Simulation summary

Formula & Symmetry & System & expt. & Functional & Remark & Cell volume per atom [Å³/atom] \\
\hline
Zn$_{4}$CdMgSe$_{2}$Te$_{4}$ & C222, orthorhombic & - & - & r2SCAN & - & 28.3 \\
InNi$_{6}$Sb & P$\bar{6}$m2, hexagonal & - & - & vdW-DF2 & - & 14.2 \\
Cu$_{2}$Hf & P6/mmm, hexagonal & +2.25% (0001) biaxial strain & - & r²SCAN+SOC & - & 15.1 \\
hexagonal La$_{2}$O$_{3}$ & - & +0.75% [1$\bar{1}$00] uniaxial strain & unstrained La2O3 (Ia-3): volume 18.62 Å³/atom (diffraction) & PBEsol & - & 16.0 \\
InCuNi$_{2}$ & P4/mmm, tetragonal & - & - & r2SCAN & - & 13.0 \\
ordered SrAgP$_{0.5}$As$_{0.5}$ & P$\bar{6}$m2, hexagonal & at a pressure of 4 GPa & - & r2SCAN & - & 22.6 \\
La4SnSe3 & I4/mmm & - & - & r2SCAN & - & 30.5 \\
MgY2In & Fm-3m & - & - & PET-OMAD-S (machine-learned potential) & - & 25.7 \\
CdHgSeTe & I212121 & - & - & PBEsol & - & 31.3 \\
AgScTe$_{2}$ & R3m, rhombohedral & - & - & HSE06 & - & 29.3 \\
SrAl2SnO6 & R-3 & - & - & r2SCAN & - & 13.3 \\
Ta2Te & P4/nmm & - & - & r²SCAN+D3(BJ) & - & 21.4 \\
TlCaSbBr$_{2}$Cl$_{4}$ & C2, monoclinic & +3% [001] uniaxial strain & - & PBEsol & - & 33.5 \\
HF & Cmc2$_{1}$, orthorhombic & at a pressure of 1 GPa & - & r²SCAN+D3(BJ) & doubtful: two programs disagree under rVV10 & 7.9 \\
Sb$_{2}$S$_{3}$ & P2$_{1}$/c, monoclinic & - & Sb2S3 (Pnma): volume 24.25 Å³/atom (diffraction) & BEEF-vdW & - & 30.1 \\
InCu$_{2}$Mg$_{3}$ & P4/mmm, tetragonal & - & - & HSE06 & - & 18.1 \\